Computed values

PBE gives EuIr2Si2 (I4/mmm) a cell volume per atom of 17.3 A^3/atom. As measured, EuIr2Si2 (I4/mmm) has a volume of 16.78 Å³/atom (diffraction). rVV10 predicts that rock-salt NaCl (Fm3̄m, #225) has a cell volume per atom of 21.9 A^3/atom. Measurements on NaCl (Fm-3m) find a volume of 22.43 Å³/atom (diffraction). r2SCAN gives LaCu2 (P6/mmm) a cell volume per atom of 20.6 A^3/atom. In the lab, it shows a volume of 20.76 Å³/atom (diffraction). r2SCAN gives Ba₄Ge₃S₉Cl₂ (P6₃, #173) a cell volume per atom of 28.6 A^3/atom. Experiment gives it a volume of 27.96 Å³/atom (293 K, diffraction). LAK predicts that zircon-type HoVO₄ has a cell volume per atom of 13.4 A^3/atom. When HoVO4 (I41/amd) is measured, the volume is 12.98 Å³/atom (diffraction). optB86b-vdW gives Ba2TiO4 (P21/c) a cell volume per atom of 17.6 A^3/atom. When it is measured, the volume is 17.61 Å³/atom (diffraction). MS2 predicts that La₃CuO₂S₃ (Pnma, #62) has a cell volume per atom of 18.9 A^3/atom. In the lab, it shows a volume of 19.20 Å³/atom (diffraction). vdW-DF3-opt2 gives geikielite (MgTiO3) (R-3) a cell volume per atom of 10.3 A^3/atom. As measured, MgTiO3 (R-3) has a volume of 10.26 Å³/atom (diffraction). r²SCANh gives Sn2Ta2O7 (Fd-3m) a cell volume per atom of 13.6 A^3/atom. In experiments on Sn2Ta2O7 (Fd-3m), the volume is 13.04 Å³/atom (diffraction). r²SCAN0 predicts that delafossite CuGaO₂ (R3̄m, #166) has a cell volume per atom of 10.7 A^3/atom. In the lab, it shows a volume of 11.32 Å³/atom (diffraction). optB88-vdW gives CsSnI₃ (Pnma, #62) (remark: it relaxed far from the starting structure) a cell volume per atom of 46.1 A^3/atom. As measured, it has a volume of 43.59 Å³/atom (300 K, diffraction). r²SCAN0 gives rock-salt CoO a cell volume per atom of 9.5 A^3/atom. Experiment gives it a volume of 9.71 Å³/atom (diffraction). vdW-DF-cx gives cubic Laves phase LuFe₂ a cell volume per atom of 14.4 A^3/atom. r²SCAN+rVV10 gives tongbaite (Cr₃C₂) a cell volume per atom of 8.8 A^3/atom. Measurements on it find a volume of 9.02 Å³/atom (diffraction). BEEF-vdW predicts that pyrite-type OsS2 (Pa-3) has a cell volume per atom of 15.3 A^3/atom. Measurements on it find a volume of 14.79 Å³/atom (diffraction). optB86b-vdW predicts that orthorhombic LaScO3 (Pnma) has a cell volume per atom of 13.3 A^3/atom. As measured, LaScO3 (Pnma) has a volume of 13.31 Å³/atom (diffraction). LAK predicts that Pb5S2I6 (C2/m) has a cell volume per atom of 39.8 A^3/atom. When it is measured, the volume is 35.26 Å³/atom (diffraction). BEEF-vdW predicts that Ag₂Nb(S₂)(P₂S₆) (Pnma, #62) has a cell volume per atom of 22.7 A^3/atom. Experiment gives Ag2Nb(S2)(P2S6) (Pnma) a volume of 20.92 Å³/atom (diffraction). r2SCAN gives hexagonal La₂O₃ a cell volume per atom of 16.4 A^3/atom. Measurements on La2O3 (Ia-3) find a volume of 18.62 Å³/atom (diffraction). r²SCAN+rVV10 gives OsO4 (C2/c) a cell volume per atom of 14.8 A^3/atom. Measurements on OsO4 (C2) find a volume of 16.43 Å³/atom (diffraction). r2SCAN gives CsCl-type HfCo a cell volume per atom of 15.9 A^3/atom. In experiments on it, the volume is 15.84 Å³/atom (diffraction). rVV10 predicts that foordite SnNb₂O₆ has a cell volume per atom of 13.4 A^3/atom. In experiments on SnNb2O6 (C2/c), the volume is 12.87 Å³/atom (diffraction). PBE gives rutile RuO₂ a cell volume per atom of 10.6 A^3/atom. Experiment gives it a volume of 10.46 Å³/atom (diffraction). PBE0 gives B2 TiOs (Pm-3m) a cell volume per atom of 14.5 A^3/atom. Experimentally, TiOs (Pm-3m) has a volume of 14.61 Å³/atom (diffraction).